compound, symmetry, case, experimental value, theory, remark, result
ordered Ge1.5Si1.5N4, Pm, -, -, PBE0@PBE, -, calculated maximum gap around the Fermi energy 5.327 eV; calculated occupied-unoccupied gap 5.327 eV
Sb6SeTe8, Cm, -, -, r2SCAN+D3(BJ), -, calculated maximum gap around the Fermi energy 0.353 eV; calculated occupied-unoccupied gap 0.353 eV
ordered W0.75Mo0.25S0.25Se1.75, P3m1, -, -, PBE0@PBE, -, calculated maximum gap around the Fermi energy 2.001 eV; calculated occupied-unoccupied gap 2.001 eV
ordered In0.5Ga0.5S0.5Se0.5, P-6m2, "neutral Ga-on-In antisite defect (Ga_In), 32 atoms per supercell", -, PBE+D3(BJ), -, calculated maximum gap around the Fermi energy 0.702 eV; calculated occupied-unoccupied gap 0.702 eV
MoSSe, P-6m2, "P substitutional on S (P_S), 12.5% P doping", "MoSSe (P3m1): band gap = 1.96 eV (film, 1 layer, 13 K, scanning tunnelling spectroscopy)", PBE+D3(BJ), -, calculated maximum gap around the Fermi energy 0.414 eV; calculated occupied-unoccupied gap 0.000 eV
ordered Sn0.5Ge1.5SiN4, Pm, "neutral Ge vacancy defect (v_Ge) (site 2 of 3), 28 atoms per supercell", -, optB88-vdW, "doubtful: the moment doesn't fit the electron count, so bands are partly filled on this k-mesh", calculated maximum gap around the Fermi energy 1.239 eV; calculated occupied-unoccupied gap 0.000 eV
InGaSe2, -, sheet, -, HSE06@PBE, -, calculated maximum gap around the Fermi energy 2.273 eV; calculated occupied-unoccupied gap 2.273 eV
Zn2Mg6Te7I, Cm, short dopant–dopant distance, -, HSE06 hybrid DFT, doubtful, calculated maximum gap around the Fermi energy 1.367 eV